1. C6H13ClN2 [Cmc2_1, No. 36], at a pressure of 3 GPa: LDA electron effective mass 1.02 electron masses
2. Ba2ZrO2Se2 [I4/mmm, No. 139]: PBEsol (remark: doubtful) electron effective mass 0.51 electron masses
3. Mg2CdZnTe4 [Cm, No. 8], uniaxially strained by -1.5% along [001]: r²SCAN electron effective mass 0.17 electron masses
4. Cs3VO4 (cesium orthovanadate) [Imm2, No. 44], in the Cs3TaO4 lattice: HSE06 electron effective mass 0.63 electron masses
5. C16H11BrO [P2_1/c, No. 14], at a pressure of 1.5 GPa: r2SCAN+D3(BJ) (remark: doubtful) electron effective mass 5.45 electron masses
6. zinc-blende CdSe [F-43m], +1.6% biaxial strain in the (110) plane: PBEsol electron effective mass 0.05 electron masses; vs experiment: CdSe (F-43m): electron mass = 0.119 m_e (film, doped, 10.5 nm, 4.2 K, cyclotron resonance)
7. Y3ScO6 [R-3, No. 148]: PBEsol electron effective mass 0.55 electron masses
8. YbNbO4 (ytterbium niobate) [I4_1/amd, No. 141]: mBJ electron effective mass 1.32 electron masses
9. Sn2Pb2GeSTe4 [Imm2, No. 44], +1% equibiaxial strain in (001): r²SCAN (remark: doubtful) electron effective mass 0.38 electron masses
10. SrNiF6 [R-3]: PBEsol electron effective mass 3.87 electron masses
11. wurtzite aluminum phosphide, -0.75% equibiaxial strain in (0001): PBEsol electron effective mass 0.32 electron masses
12. MgGaF5 [C2/c, No. 15], under biaxial strain of -3.6% in the (100) plane, other dimensions fixed: PBEsol electron effective mass 0.56 electron masses
13. Cu2AuInTiSe4 [P-42m, No. 111]: PBEsol electron effective mass 0.66 electron masses
14. Al3B2P3As2 [R3m, No. 160]: PBEsol electron effective mass 0.35 electron masses
15. Cd2Hg2Zn4SeS7 [Pm, No. 6], under +1.5% shear between [010] and [001]: PBEsol electron effective mass 0.09 electron masses
16. RbAlS2 [Ama2, No. 40]: LDA electron effective mass 0.34 electron masses
17. Li2AgAsI6 [R-3], at 2 GPa: r²SCAN (remark: doubtful) electron effective mass 0.47 electron masses
18. Al5PSb4 [I-4, No. 82], at a pressure of 1.5 GPa: TASK (remark: doubtful) electron effective mass 0.32 electron masses
19. Cu2ZnSnS4 [Pmn21]: r²SCAN electron effective mass 0.12 electron masses
20. C3IN [P21/m], at 3 GPa: HSE06+D3 electron effective mass 0.63 electron masses
21. Ca2LaNbO6 [P2_1/c, No. 14], uniaxially strained by -1% along [001]: PBEsol electron effective mass 1.11 electron masses
22. C3H9ClSi [P2_1/m, No. 11], under +1.8% shear between [001] and [010]: r2SCAN+D3(BJ) electron effective mass 0.54 electron masses
23. GeZrO3 [R3m, No. 160]: r²SCAN (remark: doubtful: two programs disagree under PBEsol) electron effective mass 1.12 electron masses
24. K2InScI6 [R3]: r²SCAN electron effective mass 1.11 electron masses
25. KMgCuSe2 [P2/c, No. 13], in the KMgCuS2 lattice: HLE16 electron effective mass 0.96 electron masses
26. ZnInPTe [R3m, No. 160]: r²SCAN electron effective mass 0.09 electron masses
27. AgAlGeO4 [I-4, No. 82], -1.2% equibiaxial strain in (001): HLE17 electron effective mass 0.63 electron masses
28. AuNa2AsS4 [Pmn21]: mBJ electron effective mass 0.69 electron masses
29. C3HClTe3 [P21/c], at 6 GPa: HSE06+D3(BJ) (remark: doubtful: the cell isn't fully relaxed) electron effective mass 0.66 electron masses
30. Ge2H12B2N2 [P2_1/c, No. 14], at a pressure of 1 GPa: LDA electron effective mass 0.61 electron masses
31. Mg2Nb2O7 [C2/m, No. 12]: rMS-RPBEl electron effective mass 2.09 electron masses
32. CsTaAs2O8 [C2/m, No. 12], -0.5% equibiaxial strain in (010): PBEsol electron effective mass 0.96 electron masses